hexagonal BaVSe3: theory against experiment

Lattice constant a: calculated: GGA-PBE 7.012 Å | expt.: 6.999 Å (diffraction)
Volume: calculated: MACE-MPA-0 (machine-learned potential) 24.93 Å³/atom; PET-OMat-S (machine-learned potential) 25.65 Å³/atom; r²SCAN 25.44 Å³/atom; GGA-PBE 25.46 Å³/atom | expt.: 24.87 Å³/atom (diffraction)
Lattice constant c: calculated: GGA-PBE 5.987 Å | expt.: 5.862 Å (295 K)